DFT results

YFeW2O8 (P-1) by r2SCAN+U -> shear modulus 67 GPa, Young's modulus 176 GPa
NaBa3Ir2O9 (P63/mmc) by r²SCAN (remark: the magnetic order is undecided) -> net moment 0.00 μB/atom
Hg2CdTe2S (Cmc21), H interstitial defect (H_i) by r2SCAN+rVV10, against HSE06's band edges -> formation energy of interstitial H⁺ at the valence-band top 0.57 eV
Sr3Cu2Fe2O5Se2 (I4/mmm) by r²SCAN -> net moment 0.00 μB/atom
VCrSi4 (P2), (121)-oriented surface by r²SCAN -> surface energy 1.93 J/m2
Sc16Cu32Ga15Sb (Im-3m), no spin by r²SCAN -> density 7.01 g/cm³, cohesive energy 4.06 eV/atom, states at Fermi level 0.326 per eV per atom
FeGaTeO6 (P-31c) by HSE06 -> volume 10.5 Å³/atom
ScGa3Nb12O36 (Cm) by r2SCANh -> calculated band gap with spin-orbit coupling 3.93 eV, density 5.14 g/cm³, energy above competing phases 87 meV/atom
Ta3Co (Pm-3n) by r²SCAN -> energy of formation -0.04 eV/atom
MgIn2O4 (Imma) by r2SCAN+rVV10 -> calculated band gap 2.01 eV
tetradymite-type Bi2Te2Se (R-3m), N interstitial defect (N_i) by r2SCAN+rVV10, against HSE06's band edges -> defect's donor level, below the conduction-band bottom 0.42 eV, defect's acceptor level, above the valence-band top 0.29 eV, defect's deepest level, from the nearer band edge 0.29 eV
Pt5Cu3 (R-3m), (0001)-oriented surface by r²SCAN -> surface energy 1.66 J/m2
Rb2Sc2B2TeO10 (P21/c) by HSE06 with spin-orbit coupling -> band gap with spin-orbit coupling in HSE06 4.97 eV, spin splitting at the valence edge in HSE06 0.000 meV, linear coefficient of the valence edge's spin splitting in HSE06 0.00 eV Å, share of Rashba's pattern in the valence edge's spins in HSE06 0.00 %, spin splitting at the conduction edge in HSE06 0.000 meV, linear coefficient of the conduction edge's spin splitting in HSE06 0.00 eV Å
ordered GeTe0.875Se0.125 (R3m) by r2SCAN+D4 -> energy of formation -0.06 eV/atom
Be2SnSiP4 (I-4), Mn on Sn's site by the study of a defect in HSE06 (with r2SCAN's lattice and size correction) -> defect's acceptor level by HSE06, above the valence-band top 0.50 eV, defect's deepest level by HSE06, from the nearer band edge 0.64 eV
PrMoO4Br (C2/m) by HSE06 -> energy of formation -2.48 eV/atom
Ba3PdCd3 (C2/m), (001)-oriented surface by r²SCAN -> surface energy 0.49 J/m2
TiV (P21/m) by r2SCAN+rVV10 -> elongation of the equilibrium shape 1.02, flatness of the equilibrium shape 1.04, share of the equilibrium shape on its main form of face 18 %, mean surface energy of the equilibrium shape 2.298 J/m², formation energy of a 5 nm particle 0.326 eV per atom, sphericity of the equilibrium shape 0.96
MgZnTi2O6 (R3), neutral O vacancy defect (Vac_O) by r²SCAN -> change of the net moment by a vacancy 0.00 μB
La2HfSe5 (Pnma) by r²SCAN -> electronic permittivity 9.43
Mg3FeO4 (Pm-3m) by r2SCAN+U -> bulk modulus 170 GPa; vs expt.: Mg3FeO4 (alloy, Fm-3m): bulk modulus 162 GPa (X-ray diffraction in a diamond anvil cell at 300 K)
manganese tellurite (MnTeO3) (Pnma) by r2SCAN+U -> energy of formation -1.55 eV/atom
MgZr2Be2 (P4/mbm), (210)-oriented surface by r²SCAN -> work function 4.36 eV
ordered Hg0.0625Zn0.9375O (Cm) by r2SCANh -> volume 12.0 Å³/atom
Sc17VB36 (R-3m) by r²SCAN (remark: the magnetic order is undecided) -> largest atomic moment 0.72 μB, magnetisation 0.01 T, size of the spin polarisation at Fermi level 6 %, lead of parallel spins over the best other order 2 meV per magnetic atom
Mg(IO3)2 (P3) by r2SCAN+rVV10 -> shear modulus 29 GPa, Young's modulus 72 GPa
Ti3NiSi3 (C2/m), (001) surface, no spin by r²SCAN -> work function 4.20 eV
Mg2HgTe3 (Imm2), (010) surface by r2SCAN+rVV10 -> semilocal ionisation energy 5.73 eV, semilocal electron affinity 4.05 eV
NbSn (P213), (210)-oriented surface by r²SCAN (remark: perhaps lowered by a distortion) -> surface energy 1.48 J/m2
BaMgO2 (P3121) by HSE06 -> calculated least direct gap 4.82 eV
pseudobrookite Ga2TiO5, (023)-oriented surface by r²SCAN -> surface energy 0.98 J/m2
sulvanite-type copper tantalum sulfide (P-43m) by r²SCAN -> energy of the cheapest swap of two unlike atoms 3.41 eV